{"compound": "SrZnCdF6", "space_group": "P312", "system": "+1% biaxial strain in the (0001) plane", "method": "DFT (PBEsol)", "minimum optical phonon frequency ω_min at the Γ point (imaginary modes negative) [cm-1]": 62.56, "mean clamped-ion dielectric constant": 2.352, "static refractive index n(0) averaged over directions": 1.534, "birefringence (ne − no)": -0.051}
{"compound": "hexagonal WAlB4", "space_group": "P6/mmm", "method": "rVV10", "density of states within about 0.2 eV of the Fermi energy [states/eV per atom]": 0.350}
{"compound": "skippenite (Bi2Se2Te)", "space_group": "R-3m", "system": "external pressure of 1.5 GPa", "lab value": "Bi2Se2Te (rhombohedral tetradymite-type, R-3m) at ambient pressure: highest zone-centre phonon = 159 cm⁻¹ (300 K, polarised micro-Raman)", "method": "rev-vdW-DF2", "remark": "without LO-TO splitting", "ω_max(Γ) [cm-1]": 168}
{"compound": "orthorhombic Ga2Al3N3As2", "space_group": "Imm2", "method": "SCAN", "density of states within about 0.2 eV of the Fermi energy [states/eV per atom]": 0.055}
{"compound": "tetragonal HfRu4Zn2Ge", "space_group": "P4/mmm", "method": "r2SCAN meta-GGA", "basal-plane ρe-ph at 300 K [μΩ-cm]": 20.62, "300 K lattice-scattering resistivity along c [μΩ-cm]": 26.46, "electron-phonon mass enhancement parameter λ": 0.400, "mean free path of electrons at 300 K [nm]": 4.186}
{"compound": "trirutile magnesium tantalate", "system": "-1.6% strain applied along the [110] axis", "lab value": "unstrained MgTa2O6 (P42/mnm): volume = 11.38 Å³/atom (diffraction)", "method": "DFT (PBEsol)", "mean atomic volume [Å3/atom]": 11.3}
{"compound": "Ti2ZnSi", "space_group": "P4/mmm", "method": "HSE06 hybrid DFT", "mean atomic volume [Å3/atom]": 14.8}
{"compound": "orthorhombic HfCuPtPd", "space_group": "Pmmm", "method": "DFT (PBEsol)", "K0 [GPa]": 198}